Computed values

1. magnesium indium sulfide (MgIn₂S₄) (space group #166): rev-vdW-DF2 volume 23.9 A^3/atom; vs observed: MgIn2S4 (Fd-3m): volume = 21.80 Å³/atom (diffraction)
2. C8H7ClO2Ru (space group P-1): PET-MAD-S 1.6+D3(BJ) (machine-learned potential) volume 11.5 A^3/atom
3. Mo₃C₂ (space group #127): r2SCAN+rVV10 volume 11.0 A^3/atom
4. C₆H₅FN₂ (space group #2), at 1.5 GPa: r2SCAN+D4 volume 9.2 A^3/atom
5. PtSbS (space group #198), at 4 GPa: r2SCAN volume 19.6 A^3/atom
6. SiTa (space group #119): r2SCAN volume 16.7 A^3/atom
7. Hf4TeSe3 (space group C2), +1.6% biaxial strain in the (010) plane: PET-OMAD-S (machine-learned potential) volume 20.3 A^3/atom
8. double perovskite Ba2CdWO6 (space group Fm-3m): AM05 volume 14.5 A^3/atom
9. Ta4Fe2NiPdSn4 (space group I-4): HSE06 volume 17.9 A^3/atom
10. CaSn₂Bi₂ (space group #166), -3% biaxial strain in the (10-10) plane: PBEsol volume 30.4 A^3/atom
11. TaNb₂MoCo₈ (space group #156), at 5 GPa: r2SCAN (remark: doubtful) volume 12.5 A^3/atom
12. Pd₆NiAg (space group #123), +1% uniaxial strain along [001]: PBEsol volume 14.3 A^3/atom